First-principles data

Crystal	Space group	System	experiment	Theory	Remark	Theoretical band gap [eV]
zinc orthogermanate(110) surface	No. 122	10.1 Å thick	bulk Zn2GeO4 (willemite, R-3): band gap 4.6 eV	HSE06@PBE	-	3.47
double perovskite strontium magnesium tungstate	No. 87	-	optical gap 3.6 eV (at room temperature, from the onset of optical absorption)	PBEsol	-	2.88
Sn3SSe5	No. 8	two-dimensional structure, 1-layer	bulk Sn3SSe5 (alloy, P-3m1): optical gap 1.41 eV (300 K, piezoreflectance)	HSE06@PBE	-	1.49
zinc bismuth selenide (ZnBi2Se4)	No. 166	two-dimensional structure, 2-layer stack	-	PBEsol+D3	-	0.49
lead zirconium oxide	No. 38	-	-	LDA	-	2.50
CSi2(110) surface	No. 74	5.1 Å thick	-	PBEsol	doubtful: the gap is so narrow that the bands may be crossed or inverted	0.06
fluorite cadmium difluoride	No. 225	-	band gap 8.0 eV (approximate)	HSE06@PBE	-	5.31
Ge2SSe	No. 26	two-dimensional structure, 1-layer	bulk Ge2SSe (alloy, Pnma): band gap 1.38 eV (polarised absorption and photoreflectance)	HSE06	doubtful: the step to a band edge, which was taken from another method's bands, may not hold here	1.96
Pt4S3Se3Te2	No. 6	-	-	HSE06	-	0.00
titanium bismuth aluminum oxide (TiBiAl2O6)	No. 146	-	-	optB88-vdW	-	0.00
manganese cobalt nickel phosphide (Mn2CoNiP2)	No. 31	(100) surface, 3.4 Å thick	-	PBEsol	-	0.00
indium gallium scandium oxide (InGaSc2O6)	No. 146	-	-	PBEsol	-	3.23
ZrSiC2	No. 156	-	-	GLLB-SC	-	1.58
strontium copper nickel arsenide (SrCuNiAs2)	No. 119	(100) surface, 6.2 Å thick	-	LDA	-	0.00
B1 calcium monoselenide(110) surface	-	12.5 Å thick	bulk CaSe (NaCl structure, Fm-3m): band gap 3.85 eV (2 K, indirect, X-Gamma)	PBE0@PBE	-	3.67
GeSiC	No. 156	-	-	PBE	-	0.00